Calculated properties

ZrZn (space group Pm-3m) was studied in r2SCAN+rVV10, where its V/N equals 18.2 Å³/atom. Measurements on ZrZn (Pm-3m) find a volume of 18.56 Å³/atom (diffraction).

Within r2SCAN, CsNaHfTe3 (space group C2/c) is found to have a r2SCAN phonon thermal conductivity in the a direction at room temperature from Boltzmann transport theory of 0.39 W/m-K, a b-axis lattice thermal conductivity at room temperature from the Boltzmann transport equation with r2SCAN of 0.28 W/m-K, a lattice thermal conductivity along [001] at room temperature obtained by solving the BTE with r2SCAN force constants of 0.64 W/m-K, a phonon mean free path at 50% cumulative lattice thermal conductivity at room temperature (BTE, r2SCAN) of 3.9 nm, an isotope-pure κph at room temperature, averaged over directions (BTE, r2SCAN) of 0.42 W/m-K and a proportion of heat-carrying phonon scattering due to four-phonon interactions in an r2SCAN BTE calculation at room temperature of 22.0 %.

Within r2SCAN with independent particles and HSE06's gap, where absorption reaches 1 per μm, In2Si2O7 (space group C2/m) (remark: by direct transitions alone, 0.21 eV above the indirect gap) is found to have an optical absorption edge taken at α = 1 μm⁻¹ of 4.93 eV.

Within r2SCAN, Ir3Sn7 (space group Im-3m) is found to have a V/N of 20.9 Å³/atom. Measurements on it find a volume of 20.45 Å³/atom (diffraction).

Within vdW-DF3-opt2, Zn2SiTe4 (space group I-42m) is found to have a calculated band gap Eg of 1.14 eV.

Within isotropic Eliashberg theory in PBEsol, Sc3GeN2 (space group P63/mmc) is found to have a superconducting transition temperature from isotropic Eliashberg theory of 0.0 K.

The (001) surface of Y2SiSe (space group I41/amd) was studied in r2SCAN, where its electron work function equals 3.82 eV.

Within r2SCAN, Pd4Cu3Al2(11-20) (space group P-3m1) is found to have an electron work function of 4.71 eV.

Within r2SCAN, BeGeAsP (space group Cc) is found to have a highest principal lattice thermal conductivity (LTC) at room temperature from an r2SCAN phonon BTE calculation of 50.62 W/m-K.

Bi2Cu5B4O14 (space group P-1) was studied in r2SCAN+U, where its shear modulus μ equals 34 GPa and its modulus of elasticity in tension equals 88 GPa.

BaSrCaP2 (space group Cmc21) was studied in r2SCAN+rVV10, where its ΔHf equals -1.28 eV/atom.

Within r2SCAN, LaNi3In6(0 1 1) (space group Pmmn) (no spin) is found to have a surface energy of 1.01 J m-2.

Within PBE0, Dy2O3 (space group P-3m1) (remark: 4f moments left out) is found to have a net spin moment of 0.00 μB/atom.

Within r2SCAN, Mn3Ni5(2 2 1) (space group Cmmm) is found to have a surface energy of 2.17 J m-2.

ordered Hf0.5Zr0.5N (space group R-3m) was studied in r2SCAN, where its ΔHf equals -1.92 eV/atom.

Dy2Hg3Sn3 (space group Pmmm) was studied in r2SCAN, where its Drude plasma frequency calculated with r2SCAN equals 5.67 eV, its r2SCAN resistivity of a square wire of width 8 nm at room temperature equals 40.3 μΩ cm, its phonon-limited resistivity at 77 K from the Ziman formula (r2SCAN) equals 6.21 μΩ cm, its Drude transport lifetime τtr at room temperature equals 5.54 fs, its phonon-limited (1/ρ)(dρ/dT) at room temperature from r2SCAN equals 0.340 % per K and its resistivity ratio of the least conductive to the most conductive direction at the r2SCAN level equals 1.17.

Sr6SnO8 (space group Fm-3m) was studied in HSE06, with a core hole, where its HSE06 range of O 1s core-level binding energies over all sites equals 0.05 eV.

Sr2F5 (space group R3m) was studied in r2SCAN, where its bulk elastic modulus equals 64 GPa.

Mg3Mn2Co7 (space group R-3m) was studied in r2SCAN, where its ρ equals 6.04 g/cc, its energy above the convex hull of competing phases equals 127 meV per atom, its E_coh per atom equals 3.67 eV/atom and its Fermi-level density of states equals 0.59 per eV per atom.

Within r2SCANh, BaY2(TeO3)4 (space group P-1) is found to have a calculated smallest direct band-gap energy Eg,dir of 4.84 eV, a ρ of 4.79 g/cc and an energy above the convex hull of competing phases of 43 meV per atom.

La2Si3 (space group Imm2) was studied in phonons alone in r2SCAN, at 300 K, where its electron MFP at room temperature (r²SCAN, incl. SOC correction if any) equals 5.9 nm and its intrinsic (phonon-limited) resistivity ρ at room temperature equals 93.86 μΩ cm.

Within r2SCAN, Hf2O(AsO4)2 (space group C2/m) is found to have a ρ of 5.93 g/cc, an energy above the convex hull of competing phases of -17 meV per atom and an E_coh per atom of 5.88 eV/atom.

Within Boltzmann equation in r2SCAN+rVV10, CaB2C6 (space group P6/mmm) (temperature: 300) (remark: without scattering by electrons; metallic, and in good metals electrons carry most of the heat; the lattice part leaves out scattering by electrons, so may be too high) is found to have a mean phonon thermal conductivity κph at room temperature calculated using r2SCAN with van der Waals corrections of 76.56 W/m-K, a lattice thermal conductivity along the least conductive direction at room temperature (BTE, r2SCAN) of 18.50 W/m-K and a lattice thermal conductivity anisotropy ratio κ_max/κ_min at room temperature (BTE, r2SCAN) of 5.71.

Sr3Ta6Si4O26 (space group P-62m) was studied in r2SCAN, where its ρ equals 5.91 g/cc, its energy above the convex hull of competing phases equals 5 meV per atom and its E_coh per atom equals 6.94 eV/atom.